Computed values

| formula | symmetry | case | functional | remark | result | experiment |
|---|---|---|---|---|---|---|
| InGeTe₃ | R-3 | - | DFT (LDA) | - | V/N 30 Å3/atom | - |
| Zn4OTe3 | P-43m | +3% biaxial strain in the (001) plane | vdW-DF3-opt2 | - | energy difference ΔE with respect to the unstrained lattice 7.944 meV/atom; average in-plane stress (tensile positive) 1.884 GPa | - |
| ZrMn₂S₆ | P-3m1 | - | rVV10 | without LO-TO splitting | top zone-centre optical mode 359 cm-1 | - |
| spinel cadmium indate | Fd-3m | -0.5% [001] uniaxial strain | DFT-r2SCAN | - | lowest ω_opt(Γ) (< 0 if imaginary) 85.50 cm-1 | - |
| Co₂SbAsS₂ | P2₁ | ε = +3% along [001], all other strain components zero | DFT-PBEsol | - | calculated minimum direct band gap 0.633 eV | - |
| Bi₂O₃ (bismuth oxide) | R-3c | - | DFT-r2SCAN | - | calculated VBM–CBM gap 2.6 eV | Bi2O3 (α): band gap 2.85 eV (indirect) |
| 3R-MoS2 | R3m | +3% uniaxial strain along [11-20], other dimensions held | r2SCAN+D3(BJ) | - | energy difference ΔE with respect to the unstrained lattice 10.50 meV/atom; uniaxial stress σ (positive in tension) 6.329 GPa | - |
| YFe₂Zn | R3m | - | HISS | doubtful: it relaxed to a cell whose proportions differ from the given one's by over 8% | calculated VBM–CBM gap 0.0 eV | - |
| AlB2-type scandium diboride | P6/mmm | -1.5% [0001] uniaxial strain | DFT (LDA) | - | D(E) averaged from about 0.2 eV below to about 0.2 eV above EF 0.302 states/eV per atom; mean magnitude of the group velocity on the Fermi surface 6.026 10⁵ m/s; energy difference ΔE with respect to the unstrained lattice 2.636 meV/atom; uniaxial stress σ (positive in tension) -5.854 GPa | - |
| MgSnS2 | R-3m | at 2 GPa | DFT-HSE06 | - | calculated VBM–CBM gap 0.3 eV | - |
| CsScCdF₆ | P312 | - | DFT-r2SCAN | - | V/N 20 Å3/atom | - |
| Nb₂Zr₂C₃ | R3m | - | r2SCAN+rVV10+SOC | - | D(E) averaged from about 0.2 eV below to about 0.2 eV above EF 0.410 states/eV per atom | - |
| Fe₂CuAl₃ | P4/mmm | - | DFT-PBEsol | - | E_form -0.3 eV/atom | - |
| Na2PbS2 | P-3m1 | - | DFT-PBEsol | - | static relative permittivity 35 | - |
| LaGaOSe2 | Pbcm | - | BEEF-vdW | - | electron effective mass m* 1.41 m0 | - |
| CsNaPdH₂ | R3m | - | DFT-PBEsol | - | lowest ω_opt(Γ) (< 0 if imaginary) 37.63 cm-1 | - |
| SrIrCuZn | R3m | - | PBEsol+U | - | D(E) averaged from about 0.2 eV below to about 0.2 eV above EF 0.446 states/eV per atom; mean magnitude of the group velocity on the Fermi surface 4.788 10⁵ m/s | - |
| BaRh₂GeAs | Fmm2 | - | DFT-PBEsol | - | D(E) averaged from about 0.4 eV below to about 0.4 eV above EF 0.496 states/eV per atom; maximum zone-centre vibrational frequency of the computational cell 267.9 cm-1 | - |
| Ga3AlPN3 | Pm | -1.6% uniaxial strain along [100] | SevenNet-0 (machine-learned potential) | without LO-TO splitting | top zone-centre optical mode 536 cm-1 | - |
| YZrSb | I4/mmm | - | GAM | - | V/N 25 Å3/atom | - |
| Ba₂SrBr₆ | P-62m | - | DFT-PBEsol | - | static relative permittivity 11 | - |
| NbPt₂ | Immm | - | PET-OMAD-S (machine-learned potential) | - | V/N 16 Å3/atom | volume 15.60 Å³/atom (diffraction) |
| 2H-MoTe2 | P63/mmc | +1% uniaxial strain along [11-20] | r2SCAN+rVV10 | without LO-TO splitting | top zone-centre optical mode 292 cm-1 | unstrained MoTe2 (P63/mmc): highest zone-centre phonon 290 cm⁻¹ (micro-Raman) |
| CsRhSe2 | P-3m1 | - | DFT-PBEsol | - | compression modulus 59 GPa | - |
| GaGe | Cm | - | DFT-PBEsol | - | E_form 0.1 eV/atom | - |
| Sr₅Te₄Se | C2/m | - | DFT-PBEsol | - | density 4.912 g/cc; mean distance to the closest neighbouring atom 3.221 Å; lattice parameter a 15.31 Å; b-axis lattice constant 4.610 Å; lattice parameter c 11.31 Å; cell angle beta (conventional cell) 119.5 degrees | - |
| RbKAuBi | Ama2 | - | DFT-HSE06 | - | electron effective mass m* 0.22 m0 | - |
| YPtAs | P6₃mc | - | mBEEF | - | E_form -1.4 eV/atom | - |
| TiRu₃ | P6₃/mmc | - | AM05 | - | D(E) averaged from about 0.2 eV below to about 0.2 eV above EF 1.141 states/eV per atom | - |
| CoSb3 | Im-3 | - | PET-MAD-S 1.6 (machine-learned potential) | - | V/N 23 Å3/atom | volume 23.05 Å³/atom (diffraction) |
| AgGeSb | F-43m | - | DFT-PBEsol | - | lowest ω_opt(Γ) (< 0 if imaginary) 81.17 cm-1 | - |
| CrFeCoSi | F-43m | - | DFT-PBEsol | - | V/N 11 Å3/atom | - |